Q: What does HSE06 give for Mg2PbSnSe4 [P2/m, monoclinic] (on the lattice of Mg2PbSnS4)?
A: The computed band-gap energy is 0.41 eV.

Q: What does GW (G0W0@r²SCAN) give for tetradymite (Bi2Te2S)?
A: The computed band-gap energy is 0.73 eV.
Experimentally, it has a band gap of 0.22 eV (polycrystal, from the Seebeck coefficient against temperature).

Q: What does OFR2 give for NbB2 [R-3m]?
A: The computed band-gap energy is 0.00 eV.
In experiments on NbB2 (AlB2 type, P6/mmm), the band gap is 0 eV (a metal, no gap).

Q: What does DD-PBE0 give for RbKSrCr2O8 [R3m, rhombohedral] (+1.5% biaxial strain in the (0001) plane)?
A: The computed band-gap energy is 6.15 eV.

Task: estimate the evGW0@r²SCAN result for vacancy-ordered double perovskite Rb2PtCl6 [Fm-3m, cubic] (-0.5% biaxial strain in the (001) plane).
Answer: computed band-gap energy 4.77 eV

Q: What does HSE06 give for In2S3 [P21/m, monoclinic]?
A: The computed band-gap energy is 2.06 eV.
When In2S3 (β, I41/amd) is measured, the band gap is 2.1 eV (indirect).

Task: estimate the HSEsol result for Sc4GeTe3 [Pm-3m, cubic].
Answer: computed band-gap energy 0.00 eV

Q: What does r2SCAN give for Ta2CrFe [P4/mmm, tetragonal]?
A: The computed band-gap energy is 0.00 eV.

Q: What does MS-B86bl give for MnCo2Pb [Fm-3m, cubic] (+1.5% uniaxial strain along [001], other dimensions held)?
A: The computed band-gap energy is 0.00 eV.

Task: estimate the PBEsol0 result for SiS2 [P6322, hexagonal].
Answer: computed band-gap energy 3.29 eV

Q: What does HSE06 give for MgScS2 [R-3m, rhombohedral]?
A: The computed band-gap energy is 0.00 eV.

Q: What does PBEsol give for Cs2NaVClF5 [I4mm, tetragonal] (spins ferromagnetic)?
A: The computed band-gap energy is 0.18 eV.

Q: What does PBEsol+DMFT give for Li3RhO4 [I4/mmm, tetragonal]?
A: The computed band-gap energy is 0.00 eV.

Q: What does HSE06 give for Mn2AlGa [P4/mmm]?
A: The computed band-gap energy is 0.00 eV.

Task: estimate the N12 result for CaScAl6 [P4/mmm, tetragonal].
Answer: computed band-gap energy 0.00 eV

Q: What does PBEsol give for BaLaO6I [P312, trigonal]?
A: The computed band-gap energy is 2.14 eV.

Task: estimate the HSE06 result for Ga2Al4AsBi5 [P3m1].
Answer: computed band-gap energy 0.00 eV

Q: What does HSE06 give for TaRuPt4 [F-43m, cubic]?
A: The computed band-gap energy is 0.00 eV.

Q: What does HSE06 give for Ti6Ga2Se [Fm-3m, cubic] (remark: doubtful: the gap is so narrow that the bands may be crossed or inverted)?
A: The computed band-gap energy is 0.08 eV.

Task: estimate the PBEsol result for Ti3TaC2N2 [R-3m, rhombohedral] (+0.75% biaxial strain in the (10-10) plane).
Answer: computed band-gap energy 0.00 eV

Task: estimate the TASK result for CH7Ga3O [P-1, triclinic].
Answer: computed band-gap energy 3.53 eV

Task: estimate the PBE0@PBE result for ZrPtS4 [P2/m, monoclinic] (+2% biaxial strain in the (100) plane, other dimensions held).
Answer: computed band-gap energy 1.98 eV

Task: estimate the HSE06 result for HgSb2SeSCl2 [Cm, monoclinic] (+1% biaxial strain in the (100) plane) (remark: doubtful: two programs disagree under PBEsol).
Answer: computed band-gap energy 1.80 eV

Q: What does rev-vdW-DF2 give for Ta2Te3 [C2/m, monoclinic] (-0.5% uniaxial strain along [010])?
A: The computed band-gap energy is 0.00 eV.